## linnaeite (cobalt(II,III) sulfide), single point on the r2SCAN geometry
RPA results
remark: from ferromagnetic hcp Co
enthalpy of formation: -0.47 eV atom⁻¹
lab value: formation enthalpy -360 kJ/mol, or -0.53 eV/atom (298 K, thermochemical tables)

## rock-salt thorium monosulphide
DFT (r2SCAN) results
enthalpy of formation: -2.03 eV atom⁻¹
lab value: formation enthalpy -100 kcal/mol (298 K)

## rock-salt baria (space group Fm$\bar{3}$m)
revTPSS results
enthalpy of formation: -2.57 eV atom⁻¹
lab value: formation enthalpy -558.1 kJ/mol, or -2.892 eV/atom (cubic, 293 K)

## sillenite bismuth silicon oxide
HSE06, corrected for spin-orbit coupling results
enthalpy of formation: -1.14 eV atom⁻¹

## ThO2 (space group Fm-3m)
revTPSS results
enthalpy of formation: -3.91 eV atom⁻¹
lab value: formation enthalpy -1227 kJ/mol (thorianite, cubic, 298 K)

## SrIn$_2$As$_2$ (strontium indium arsenide) (space group P6$_3$/mmc)
r2SCANh results
enthalpy of formation: -0.83 eV atom⁻¹

## Na$_2$CdGe$_2$Se$_6$ (space group Cc)
DFT (r2SCAN) results
enthalpy of formation: -0.72 eV atom⁻¹

## GdIn3 (space group Pm-3m)
BEEF-vdW results
enthalpy of formation: -0.41 eV atom⁻¹

## D022 TiAl3 (space group I4/mmm)
MACE-MPA-0 (a learned potential that was trained on PBE), at its own relaxed structure and not DFT's results
enthalpy of formation: -0.41 eV atom⁻¹
lab value: formation enthalpy -142.26 kJ/mol (298 K)

## zinc-blende ZnTe
r2SCAN0 results
enthalpy of formation: -0.70 eV atom⁻¹
lab value: formation enthalpy -28.1 kcal/mol (298 K)

## griceite (lithium fluoride)
r2SCANh results
enthalpy of formation: -3.20 eV atom⁻¹
lab value: formation enthalpy -616.9 kJ/mol (298 K, NIST-JANAF thermochemical tables)

## Pd$_2$MnSn intermetallic (space group Fm$\bar{3}$m)
BLYP results
enthalpy of formation: -0.26 eV atom⁻¹

## Mg$_7$Si$_4$O$_{14}$(OH)$_2$ (space group C2)
PBE0 results
enthalpy of formation: -2.71 eV atom⁻¹

## calcium titanosilicate (space group C2/c)
hybrid DFT (HSE06) results
enthalpy of formation: -3.18 eV atom⁻¹
lab value: CaTiSiO5 (sphene): formation enthalpy -2596.6 kJ/mol (298.15 K)

## ZrPt (space group Cmcm)
HSE06+D3 results
enthalpy of formation: -1.23 eV atom⁻¹
lab value: formation enthalpy -190 kJ/mol

## Heusler Ni$_2$HfAl (space group Fm$\bar{3}$m)
DFT (LDA) results
enthalpy of formation: -0.66 eV atom⁻¹
lab value: formation enthalpy -232.8 kJ/mol (high-temperature direct synthesis calorimetry)

## RbBa$_2$P$_5$O$_{15}$ (space group Pc)
vdW-DF-cx results
enthalpy of formation: -2.54 eV atom⁻¹

## dibarium titanate (space group P2$_1$/c)
DFT (r2SCAN) results
enthalpy of formation: -3.30 eV atom⁻¹
lab value: formation enthalpy -2243 kJ/mol, or -3.3211 eV/atom (298 K)

## Sr$_2$Si$_5$N$_8$ (space group Pmn2$_1$)
vdW-DF-cx results
enthalpy of formation: -1.33 eV atom⁻¹

## rock-salt argentous fluoride (space group Fm$\bar{3}$m)
OFR2 results
enthalpy of formation: -0.91 eV atom⁻¹
lab value: formation enthalpy -204.6 kJ/mol (298 K)

## Bi$_2$Mo$_2$O$_9$ (bismuth molybdenum oxide) (space group P2$_1$/c)
hybrid DFT (HSE06) results
enthalpy of formation: -1.67 eV atom⁻¹

## vulcanite CuTe (space group Pmmn)
r2SCANh results
enthalpy of formation: -0.11 eV atom⁻¹
lab value: formation enthalpy -23.6 kJ/mol (powder, 298 K, emf)

## iseite (Mn$_2$Mo$_3$O$_8$)
LAK results
enthalpy of formation: -2.18 eV atom⁻¹

## L12 FePt3 (space group Pm-3m)
hybrid DFT (HSE06) results
enthalpy of formation: -0.44 eV atom⁻¹
lab value: formation enthalpy -82.78 kJ/mol, or -0.2145 eV/atom (high-temperature direct synthesis calorimetry)

## L21 Ru$_2$VGe
DFT (PBE) results
enthalpy of formation: -0.34 eV atom⁻¹

## rock-salt lanthanum mononitride
r2SCAN0 results
enthalpy of formation: -1.57 eV atom⁻¹
lab value: formation enthalpy -71.5 kcal/mol, or -1.55 eV/atom (298 K)

## Na2SO3 (space group P-3)
PET-MAD (a learned potential that was trained on r2SCAN), at its own relaxed structure and not DFT's results
enthalpy of formation: -1.82 eV atom⁻¹
lab value: formation enthalpy -263.1 kcal/mol (298 K)

## tin hexaselenohypodiphosphate (space group P2$_1$/c)
LAK results
remark: it relaxed far from the starting structure
enthalpy of formation: -0.27 eV atom⁻¹

## SmPd2Al3 (space group P6/mmm)
revPBE+D3 results
enthalpy of formation: -0.81 eV atom⁻¹

## trinickel disulphide (space group R32)
LAK results
enthalpy of formation: -0.35 eV atom⁻¹
lab value: formation enthalpy -47.5 kcal/mol, or -0.412 eV/atom (298 K, H2-H2S equilibrium)

## Li$_2$WO$_3$(TeO$_3$) (space group P2$_1$/c)
r2SCAN+D3 results
enthalpy of formation: -2.04 eV atom⁻¹

## B2 PdAl
DFT (r2SCAN) results
enthalpy of formation: -0.88 eV atom⁻¹
lab value: PdAl (phase not stated): formation enthalpy -185 kJ/mol